{"formula": "VSn2S2Se4", "sg": "No. 8", "case": "+2.25% biaxial strain in the (001) plane", "xc": "PBE+D3(BJ)", "lattice constant a [Å]": 20.02, "lattice constant b [Å]": 3.723, "lattice constant c [Å]": 5.515, "density [g/cm³]": 5.401, "mean distance to the nearest neighbour [Å]": 2.558, "shortest distance from V to its first shell of neighbours [Å]": 2.349}
{"formula": "layered α-LiAlO2", "xc": "revPBE", "remark": "doubtful: it includes the strain energy of another functional's geometry", "formation energy [eV/atom]": -2.61, "measured": "LiAlO2 (P41212): formation enthalpy -1190 kJ/mol, or -3.08 eV/atom (298 K, Kubaschewski's thermochemical tables)"}
{"formula": "GeSb2S4", "sg": "R3m", "case": "+1.5% uniaxial strain along [11-20]", "xc": "DFT (LDA)", "volume [Å³/atom]": 21.8}
{"formula": "AlB5N6", "sg": "No. 155", "xc": "GFN1-xTB (tight binding)", "volume [Å³/atom]": 10.2}
{"formula": "In2GaN2As", "sg": "No. 156", "xc": "PET-OMat-S (machine-learned potential)", "volume [Å³/atom]": 18.3}
{"formula": "zinc-blende AlN", "xc": "DFT (LDA)", "volume [Å³/atom]": 10.2, "measured": "AlN (P63mc): volume 10.43 Å³/atom (diffraction)"}
{"formula": "LiGaGe", "sg": "P63mc", "case": "-2% biaxial strain in the (0001) plane", "xc": "PBE+D3(BJ)", "remark": "doubtful", "density of states within about 0.2 eV of the Fermi level [states/eV per atom]": 0.058}
{"formula": "NiPdGe2", "sg": "Pmn21", "case": "-4.5% biaxial strain in the (001) plane", "xc": "SevenNet-l3i5 (machine-learned potential)", "volume [Å³/atom]": 14.9}